Mn5Si3-type Y5Si3, Mn replacing Si, 1 in 12 | GGA-PBEsol | substitutional energy 3.22 eV
RbGeF2Cl (space group P21/m, No. 11) | GGA-PBEsol | compression modulus 11 GPa
Ru2La3 (space group R-3c, No. 167) | optB88-vdW | DOS near EF (about ±0.4 eV) 0.673 states/eV per atom
scheelite-type WBaO4, Ir replacing W, 1 in 4 | r²SCAN | substitutional energy 8.57 eV
MgCd3Zn2Se6 (space group P3m1) | optPBE-vdW | calculated largest spacing between adjacent energy levels near the Fermi level 0.800 eV | calculated HOMO-LUMO gap 0.800 eV
Pd3Mg2Sb, (11-20)-oriented slab, about 9 Å thick (on the ordered crystal's own axes) | r²SCAN | workfunction 4.13 eV
CrSeI (space group P21/m), S substituting for Se, 1 in 8 | HSE (remark: doubtful: it includes the strain energy of another functional's geometry) | substitutional energy -0.18 eV
In4AlPAs4 (space group I-4m2), (100) surface, 8.4 Å film | r²SCAN | electron affinity χ 3.87 eV
BiLa2SbTe2 (space group P-4m2, No. 115), neutral Te interstitial, 24-atom cell, from the pure elements | GGA-PBEsol (remark: doubtful) | defect formation energy 3.40 eV
Zn3Hg4MgS8 (space group P3m1, No. 156), neutral S monovacancy (site 2 of 8), 48-atom cell, from the pure elements | HSE (remark: doubtful: it includes the strain energy of another functional's geometry) | defect formation energy 2.82 eV
BeO (space group P63/m, No. 176), (0001) facet, 4.1 Å film | PET-OMAD-S (machine-learned potential) | surface formation energy 1.33 J/m2
FeCoSi (space group P-62m), (10-10) surface, 15.2 Å film | HISS (remark: doubtful: it includes the strain energy of another functional's geometry) | surface formation energy 2.01 J/m2
PdSrP (space group P63/mmc, No. 194), S replacing P, 1 in 8 | GGA-PBEsol (remark: doubtful) | DOS near EF (about ±0.4 eV) 0.493 states/eV per atom
LaSe2 (space group P21/c, No. 14), (001) facet, 12.6 Å film | GGA-PBEsol | calculated electronic band gap 0.94 eV; vs experiment: LaSe2 (P21/c): band gap 1.06 eV (film, optical transmission)
Bi5La3Mg (space group P63/mcm, No. 193) | vdW-DF2 | DOS near EF (about ±0.4 eV) 0.622 states/eV per atom
Ba2Mg6Si2Ge (space group Amm2) | GGA-PBEsol | volume 25.3 Å³ per atom
FeCo2B (space group Pnma) | GGA-PBEsol | length of lattice vector a 5.178 Å | unit cell dimension b 6.511 Å | lattice parameter c 4.351 Å | volumetric mass density 8.356 g/cm^3 | average nearest-neighbour interatomic distance 2.031 Å | shortest nearest-neighbor distance 2.016 Å
RhNb5 (space group P2/m, No. 10) | GGA-PBEsol | DOS near EF (about ±0.4 eV) 0.837 states/eV per atom | G_Hill 65.49 GPa | Hill-averaged Young's modulus 177.4 GPa | ν (Hill average) 0.354 | vL (polycrystal) 5.562 km/s | shear sound speed (polycrystalline) 2.644 km/s
Co2P2O7 (space group P21/c), (010) surface, 14.5 Å film | HISS (remark: not the ground state) | net magnetization 0.55 μ_B/atom
InNa3Cl6 (space group R-3, No. 148), Se replacing Cl, 1 in 18 | r²SCAN | calculated largest spacing between adjacent energy levels near the Fermi level 2.124 eV | calculated HOMO-LUMO gap 0.931 eV
Sc8Ni6InSn (space group P2/m) | HSE | volume 17.4 Å³ per atom
MoCaO4 (space group I41/amd, No. 141), neutral Ca monovacancy, 48-atom cell | DD-RSH-CAM | calculated HOMO-LUMO gap 3.585 eV | M_tot per cell 2 Bohr magnetons | largest on-site spin moment 0.608 Bohr magnetons
Cu2La, (110)-oriented slab, about 13 Å thick | r²SCAN | DOS near EF (about ±0.2 eV) 0.683 states/eV per atom
CaAl4 (space group I4/mmm), (100) surface, 6.4 Å film | HISS (remark: doubtful: it includes the strain energy of another functional's geometry) | surface formation energy 0.93 J/m2